Computed values

According to MACE-MPA-0 (machine-learned potential), Eu1 O6 Sr1 Ti2 in I-42m, tetragonal ((001) plane strained biaxially by +0.75%) has a volume per atom of 12.3 Å³/atom.
At the mBEEF level, Co1 Y1 in Cmcm, orthorhombic shows a volume per atom of 20.0 Å³/atom.
At the PBEsol level, O2 Rb1 Sm1 in R-3m, rhombohedral (-0.75% uniaxial deformation along [0001]) shows a volume per atom of 17.5 Å³/atom. In experiments on unstrained O2 Rb1 Sm1 (R-3m), the volume is 18.23 Å³/atom (diffraction).
At the PBEsol level, Nb2SC MAX phase in P6_3/mmc, hexagonal shows a volume per atom of 13.4 Å³/atom.
According to HSE06+D3(BJ), C6H4ClNO2 in P1, triclinic (external pressure of 4 GPa) has a volume per atom of 9.3 Å³/atom. As measured, C6H4ClNO2 (P1) at ambient pressure has a volume of 11.08 Å³/atom (90 K, diffraction).
At the PET-MAD-S 1.6 (machine-learned potential) level, Au1 Sb1 Sn1 in P2_13, cubic ((001) plane strained biaxially by +1%) shows a volume per atom of 25.2 Å³/atom.
At the LDA level, As1 In1 Na1 in P-1, triclinic shows a volume per atom of 24.3 Å³/atom.
At the r2SCAN level, Y3PbC in Pm-3m (-0.8% biaxial strain in the (110) plane) shows a volume per atom of 23.4 Å³/atom.
According to PBEsol, Cu2 Hg1 S1 Se3 Sn1 in Cm, monoclinic (-1.5% uniaxial deformation along [001]) has a volume per atom of 23.2 Å³/atom.
According to PBE+U, FeNbO4 in P-1 has a volume per atom of 13.3 Å³/atom. When FeNbO4 (P2/c) is measured, the volume is 10.82 Å³/atom (diffraction).
According to PET-OMat-S (machine-learned potential), Ba2 Cd1 Zn1 in Imm2, orthorhombic has a volume per atom of 35.6 Å³/atom.
According to EAM (force field), Al1 Cu2 Ti1 in P4/mmm, tetragonal (P4/mmm site ordering, fraction of unlike pairs = 33%) has a volume per atom of 14.7 Å³/atom. Experiment gives Al1 Cu2 Ti1 (Fm-3m) a volume of 13.66 Å³/atom (diffraction).
According to MACE-MPA-0 (machine-learned potential), Al1 Ga1 P2 Se4 Te4 in P1, triclinic (+1% uniaxial deformation along [100]) has a volume per atom of 31.6 Å³/atom.
According to PBEsol, Mo3 O16 W1 Zr2 in P1, triclinic has a volume per atom of 12.9 Å³/atom.
At the EAM (force field) level, Co1 Pt2 W1 in Cmcm, orthorhombic (external pressure of 2 GPa) shows a volume per atom of 14.5 Å³/atom.
According to PBEsol, Mn2IrRu2PtAl2 in P-4m2 has a volume per atom of 13.3 Å³/atom.